Computed values

rVV10 gives monoclinic I2 Se2 Zr1 (C2/m) (+1% biaxial strain in the (001) plane) a lowest zone-center optical phonon frequency (negative if imaginary) of 41.46 cm^-1. PBEsol predicts that alpha′-Ag<sub>3</sub>In (+3.38% shear strain between [001] and [110]) (remark: without LO-TO splitting) has an ω<sub>max</sub>(Γ) of 161 cm^-1. AM05 gives rhombohedral As1 B4 N1 P2 (R3m) (remark: doubtful: the gap is so narrow that the bands may be crossed or inverted) a theoretical band gap of 0.05 eV. MACE-MPA-0+D3(BJ) (machine-learned potential) predicts that orthorhombic Lu2 O3 (Pnma) has a mean atomic volume of 11.7 Å^3/atom. When Lu2 O3 (I213) is measured, the volume is 13.94 Å³/atom (diffraction). HSE06 gives rhombohedral Mo1 N3 Ta2 (R32) (-1% uniaxial strain along [0001]) a lowest zone-center optical phonon frequency (negative if imaginary) of 186.8 cm^-1. PBEsol predicts that BaScZn (P4/mmm) has a theoretical band gap of 0.00 eV. HSE06 predicts that cubic Fe7 Mn1 (Im-3m) has a net magnetization of 2.98 μB per atom. r2SCAN gives tetragonal Ag1 N1 Ti2 Zr1 (P4/mmm) a mean atomic volume of 15.4 Å^3/atom. LDA gives MgLa (P4/nmm) a mean atomic volume of 27.8 Å^3/atom. When MgLa (Pm-3m) is measured, the volume is 31.17 Å³/atom (diffraction). r2SCAN gives rhombohedral Al3 Ga1 Zr2 (R-3m) a lowest zone-center optical phonon frequency (negative if imaginary) of 122.0 cm^-1. HSE06 predicts that CdInAsS (R3m) (+1.5% uniaxial strain along [0001]) has a theoretical smallest direct gap of 0.793 eV, a strain energy of 1.506 meV atom⁻¹ and a uniaxial tensile stress (negative in compression) of 1.294 GPa. r2SCAN predicts that K4Pb2BiSb3 (Cm) has a mean atomic volume of 42.5 Å^3/atom.